Formula  Space group  System  experiment  Functional  Remark  Result
cadmium lead oxide (CdPb5O6)  -  isolated sheet  -  r2SCAN  doubtful  CBM depth below vacuum 2.06 eV
Mn3Ga2Si  Cmmm  on the lattice of Mn3Al2Si  -  LDA  -  density of states within about 0.2 eV of the Fermi energy 0.635 states/eV per atom; spin polarization ratio near the Fermi energy -37.30 %; maximum local spin moment 2.168 μ_B
Zr4In2AlGa  Cmmm  -1% biaxial strain in the (001) plane  -  PBEsol  -  theoretical Eg 0.00 eV
orthorhombic dibismuth triselenide  Pnma  -  Bi2Se3 (R-3m): electron mass 0.16 m_e (density-of-states, from transport, extrapolated to band edge)  PBEsol  -  average electron effective mass 0.19 m_e
orthorhombic Al4GaSbAs4  Imm2  -  -  DD-RSH-CAM  -  theoretical Eg 1.49 eV
monoclinic Au-Zn-Ga compound Au8Zn2Ga  C2/m  -  -  PBEsol  -  bulk elastic modulus 135 GPa
SnWS4  R3m  -  -  rVV10  -  enthalpy of formation -0.55 eV per atom
tetragonal strontium lead tin oxide (SrPbSn2O6)  I-42m  +3% equibiaxial strain in (100)  -  LAK  -  theoretical minimum direct band gap 2.359 eV
orthorhombic Al5Cu2NiCoRu  Amm2  -  -  PBEsol  -  magnetization M 0.01 Bohr magnetons per atom
trigonal tantalum molybdenum carbide (Ta4Mo2C3)  P3m1  -  -  HISS+SOC  -  theoretical Eg 0.00 eV
monoclinic C6H18Cl4P2Si  P2_1/c  pressurized to 0.5 GPa  C6H18Cl4P2Si (P21/c) at ambient pressure: volume 11.17 Å³/atom (120 K, diffraction)  HSE06+D3  -  V/N 10.7 A^3/atom
PdTeO3  P21/m  +2% biaxial strain in the (001) plane, other dimensions held  -  r2SCAN+rVV10  -  onset of the high-absorption region (α ≥ 10/μm) 2.190 eV; 589 nm reflectivity 23.78 %; refractive index n (λ = 589 nm) 2.839; extinction coefficient at 589 nm 0.401; refractive index n (λ = 193 nm) 1.880; extinction coefficient at 193 nm 1.343